First-principles data

Formula; Symmetry; System; Theory; Remark; Result; measured
ZrAgGa2; P4/mmm; -; DFT (PBEsol); -; Debye temperature from elastic wave velocities 341.4 K; -
Ti5MoSb2; P-4m2; -; DFT-LDA; -; formation energy per atom -0.4 eV per atom; -
V2Ga; I4/mmm; -; MS-PBEl; -; formation energy per atom -0.3 eV per atom; -
BaLi2AlS4; I222; -; PBEsol+D3(BJ); doubtful: it includes the strain energy of another functional's geometry; formation energy per atom -1.4 eV per atom; -
SnPbGe2Si8; P1; under biaxial strain of +2.4% in the (010) plane, other dimensions fixed; DFT (r2SCAN); -; "E_strain 15.04 meV atom⁻¹; mean in-plane normal stress in the tension-positive convention 4.154 GPa"; -
V4C3; C2/m; -; hybrid DFT (HSE06); -; "DOS near EF (about ±0.2 eV) 0.396 states/eV per atom; Hill-averaged shear modulus GH 148.0 GPa; modulus of elasticity (Hill average) 374.4 GPa; polycrystalline Poisson's ratio ν (Hill average) 0.265; isotropic aggregate VP 8.861 km/s; polycrystalline transverse sound velocity 5.012 km/s"; -
Mo6AlGe; Pm-3; -; DFT (r2SCAN); -; "ρ 9.303 g/cc; mean distance to the closest neighbouring atom 2.542 Å; unit cell dimension a 4.940 Å; average nearest-neighbor distance around Ge (CN = 12) 2.761 Å; average nearest-neighbor distance around Al (CN = 12) 2.762 Å"; -
ZrHf2Ru; P4mm; -; DFT (r2SCAN); -; "(ρλ)_ab 9.041 10⁻¹⁶ Ω m²; (ρλ)_c 15.80 10⁻¹⁶ Ω m²"; -
B2ClBr5; Pm; at 2 GPa; rVV10; -; volume per atom 25 Å3/atom; -
Ru3Al5; Cmm2; -; DFT (PBEsol); "doubtful: it relaxed to a cell whose proportions differ from the given one's by over 8%; without LO-TO splitting"; ω_max(Γ) 402 cm⁻¹; -
TiCu5; F-43m; -; DFT (PBEsol); -; "DOS near EF (about ±0.2 eV) 0.707 states/eV per atom; Hill-averaged shear modulus GH 70.18 GPa; modulus of elasticity (Hill average) 183.9 GPa; c11 238.8 GPa; c12 122.8 GPa; c44 79.75 GPa"; -
CsLiH2; R3m; -; SCAN; -; volume per atom 19 Å3/atom; -
Ca4SeTe3; Cmmm; -; WC; doubtful; electron band mass 0.34 m_e; -
Al5As4Sb; I-4m2; -; DFT (PBEsol); doubtful; electron band mass 0.34 m_e; -
WCu; P4/mmm; -; DFT (r2SCAN); -; "ab-plane electron-phonon resistivity at room temperature 12.79 uOhm cm; phonon-limited resistivity along the c axis at room temperature 25.84 uOhm cm; e-ph coupling constant 0.728; 300 K electron mean free path 4.954 nm"; -
Au3In; Pmm2; lattice parameters set to Au3Ag values; DFT (r2SCAN); -; intrinsic resistivity at 300 K 9 uOhm cm; -
Zn3Te2O; Cmc21; -; DFT (r2SCAN); -; "direction-averaged hole mass mh (harmonic mean) 0.556 m_e; maximum zone-centre vibrational frequency of the computational cell 439.4 cm⁻¹; enthalpy of mixing ΔH_mix from the P63mc end members ZnO and ZnTe 123.3 meV atom⁻¹"; -
Pb3Zn2Se5; R3m; lattice parameters set to Pb3Zn2S5 values; rVV10; -; computed lowest direct band-gap energy E_dir 0.449 eV; -
zircon (ZrSiO4); -; +4.5% biaxial strain parallel to (110); rigid-ion Morse (force field); -; volume per atom 11 Å3/atom; unstrained ZrSiO4 (I41/amd): volume = 10.91 Å³/atom (diffraction)
gamma-titanium aluminide; P4/mmm; -; hybrid DFT (HSE06); -; computed band gap Eg 0.0 eV; TiAl (phase not stated): band gap = 0 eV (metallic, no gap)
InAl2P3; I-4m2; +3% uniaxial strain along [001]; DFT (PBEsol); -; "E_strain 4.479 meV atom⁻¹; uniaxial stress (tension positive) 2.277 GPa"; -
ScTiMn4; F-43m; -3% biaxial strain parallel to (111); PET-OMat-S (machine-learned potential); -; softest optical mode frequency at q = 0 (negative if unstable) 170.1 cm⁻¹; -
lithium aluminate (LiAlO2); I-42d; -; optB88-vdW; -; computed lowest direct band-gap energy E_dir 5.422 eV; -
MgZnCdSSe2; Cc; -; vdW-DF2; -; computed band gap Eg 1.3 eV; -